At the DFT-HSE06 level, Cu2ZrSiGe in Cmcm shows an average volume per atom of 15 Å³ per atom.
At the DFT-PBEsol level, TiAuZnSn in Pmmm shows an E_form of -0.3 eV/atom.
According to PET-OMat-S (machine-learned potential), cubic BP has an average volume per atom of 12 Å³ per atom. When it is measured, the volume is 11.68 Å³/atom (diffraction).
According to mBEEF, TiSn2SSe5 in P3m1 has an electron effective mass m* of 0.74 m_e.